## rhombohedral Sr2CaGa3Sn3H3 (No. 146)
GGA-PBEsol results
average volume per atom: 20.7 A^3/atom

## SnHgSe2 (R-3m)
GGA-PBEsol results
average volume per atom: 24.3 A^3/atom

## rhombohedral Mo2CB (No. 166)
SevenNet-l3i5 (machine-learned potential) results
remark: doubtful: it relaxed to a cell whose proportions differ from the given one's by over 8%
average volume per atom: 11.1 A^3/atom

## IrSn4 (Ccce), -1.5% biaxial strain in the (001) plane
MACE-MPA-0 (machine-learned potential) results
average volume per atom: 23.2 A^3/atom
expt.: unstrained IrSn4 (I41/acd): volume = 22.66 Å³/atom (diffraction)

## LiNbO3-type lithium metatantalate
PET-MAD-S 1.6 (machine-learned potential) results
average volume per atom: 10.5 A^3/atom
expt.: volume = 10.57 Å³/atom (293 K, diffraction)

## rhombohedral AgCu2In (No. 166), at 4.5 GPa
SevenNet-l3i5 (machine-learned potential) results
average volume per atom: 15.4 A^3/atom

## Mn2Fe2Co10NiPd (I4/mmm), +1% biaxial strain in the (001) plane
GGA-PBEsol results
average volume per atom: 10.9 A^3/atom

## rock-salt rubidium bromide (No. 225), at 2 GPa
MACE-MPA-0+D3(BJ) (machine-learned potential) results
average volume per atom: 36.0 A^3/atom
expt.: RbBr (Fm-3m) at ambient pressure: volume = 40.65 Å³/atom (diffraction)

## Pb2Pd3Ge (R-3m)
GGA-PBE results
average volume per atom: 19.7 A^3/atom

## TaW2 (Fmmm)
GGA-PBE results
average volume per atom: 16.7 A^3/atom

## Sc3InN4 (R-3m)
GGA-PBE results
average volume per atom: 11.9 A^3/atom

## orthorhombic Na2VO3F (No. 62)
PBE+U results
average volume per atom: 14.8 A^3/atom

## orthorhombic GeSiO4 (No. 65), at 8 GPa
SevenNet-l3i5 (machine-learned potential) results
average volume per atom: 8.5 A^3/atom

## orthorhombic MgCd2Se3 (No. 36)
PET-OMat-S (machine-learned potential) results
average volume per atom: 28.9 A^3/atom

## cubic HfW (No. 221), biaxial ε∥ = +0.8%, (110) plane
GGA-PBEsol results
average volume per atom: 18.0 A^3/atom

## tetragonal PtNiSi2 (No. 99), uniaxial strain ε = +1% along [100]
rev-vdW-DF2 results
average volume per atom: 13.4 A^3/atom